Calculated properties

Lu(SH)S (No. 36); r2SCAN+rVV10 shifted to the HSE06 gap; refractive index at 589 nm (along a) 2.21; refractive index at 589 nm (along b) 2.16; refractive index at 589 nm (along c) 2.35
YCrF$_{6}$ (yttrium chromium fluoride) (No. 12); r2SCAN+U+rVV10 shifted to the HSE06 gap; refractive index at 589 nm (along b) 1.51; refractive index at 589 nm (at 32° from c) 1.56; refractive index at 589 nm (at 44° from a) 1.59
Cd$_{2}$ZrF$_{8}$·6H$_{2}$O (No. 15); r2SCAN+rVV10 shifted to the HSE06 gap; refractive index at 589 nm (at 19° from c) 1.52; refractive index at 589 nm (along b) 1.52; refractive index at 589 nm (at 41° from a) 1.53
C$_{4}$H$_{12}$Cl$_{3}$CuN$_{2}$ (No. 15); r2SCAN+rVV10 shifted to the HSE06 gap; refractive index at 589 nm (at 46° from c) 1.67; refractive index at 589 nm (at 40° from a) 1.71; refractive index at 589 nm (along b) 1.73
Ba$_{2}$Fe$_{2}$O$_{5}$ (barium iron oxide) (No. 74); r2SCAN+U shifted to the HSE06 gap; refractive index at 589 nm (along a) 2.23; refractive index at 589 nm (along b) 2.25; refractive index at 589 nm (along c) 2.22
Li$_{2}$CaNiF$_{6}$ (lithium calcium nickel fluoride) (No. 146); r2SCAN+U shifted to the HSE06 gap; refractive index at 589 nm (across c) 1.47; refractive index at 589 nm (along c) 1.46
Li$_{3}$Ho$_{2}$YTe$_{6}$ (lithium holmium yttrium telluride) (No. 12); r2SCAN+rVV10 shifted to the HSE06 gap; refractive index at 589 nm (perpendicular to the ab plane) 2.95; refractive index at 589 nm (along b) 3.20; refractive index at 589 nm (along a) 3.20
LiYOSe (No. 129); r2SCAN shifted to the HSE06 gap; refractive index at 589 nm (across c) 2.37; refractive index at 589 nm (along c) 2.25
C$_{4}$H$_{14}$Cl$_{2}$N$_{2}$Pd (No. 14); r2SCAN+rVV10 shifted to the HSE06 gap; refractive index at 589 nm (along b) 1.68; refractive index at 589 nm (at 47° from c) 1.71; refractive index at 589 nm (at 37° from a) 1.78
Ba$_{2}$LaCu$_{2}$TaO$_{8}$ (No. 123); r2SCAN shifted to the HSE06 gap; refractive index at 589 nm (across c) 2.49; refractive index at 589 nm (along c) 2.10
V$_{2}$OF$_{5}$ (No. 5); r2SCAN+U shifted to the HSE06 gap; refractive index at 589 nm (at 34° from c) 1.71; refractive index at 589 nm (along b) 1.99; refractive index at 589 nm (at 53° from a) 2.12
RbKGeSe$_{2}$S (No. 12); r2SCAN+rVV10 shifted to the HSE06 gap; refractive index at 589 nm (along b) 2.14; refractive index at 589 nm (at 11° from a) 2.17; refractive index at 589 nm (at 24° from c) 2.25
MnSn$_{2}$F$_{6}$ (manganese tin fluoride) (No. 15); r2SCAN+U+rVV10 shifted to the HSE06 gap; refractive index at 589 nm (along b) 1.71; refractive index at 589 nm (at 4° from c) 1.71; refractive index at 589 nm (nearly perpendicular to the bc plane) 1.73
AgCd$_{2}$GaS$_{4}$ (silver cadmium gallium sulfide) (No. 121); r2SCAN shifted to the HSE06 gap; refractive index at 589 nm (across c) 2.54; refractive index at 589 nm (along c) 2.60
C$_{10}$H$_{12}$Cl$_{2}$N$_{2}$ (No. 14); r2SCAN+rVV10 shifted to the HSE06 gap; refractive index at 589 nm (nearly perpendicular to the ab plane) 1.84; refractive index at 589 nm (along b) 1.90; refractive index at 589 nm (at 6° from a) 1.98
CN (No. 58); r2SCAN shifted to the HSE06 gap; refractive index at 589 nm (along a) 2.25; refractive index at 589 nm (along b) 2.12; refractive index at 589 nm (along c) 2.20 [experiment: CN (Pbca): refractive index = 1.462 (film, at 670 nm, 100 K, two-laser interferometry)]